First-principles data

compound, space group, functional, result, lab value
tetragonal barium ditelluride, "I4/mcm, No. 140", HSE06, computed minimum direct band gap 1.95 eV, -
trigonal Ta3SI7, "P3m1, No. 156", r²SCAN+D3, magnetization M 0.0 μ_B/atom, -
double perovskite FeCoSr2O6, "Fm-3m, No. 225", r²SCAN+U, magnetization M 0.7 μ_B/atom, "SrFe0.5Co0.5O3 (alloy, Pm-3m): saturation moment per atom 0.604 μB"
half-Heusler SnNiU, -, r2SCAN, density 10.50 g/cc; formation energy with respect to competing phases -29 meV per atom; cohesive energy of the solid 4.83 eV atom⁻¹; N(EF) 0.17 per eV per atom, -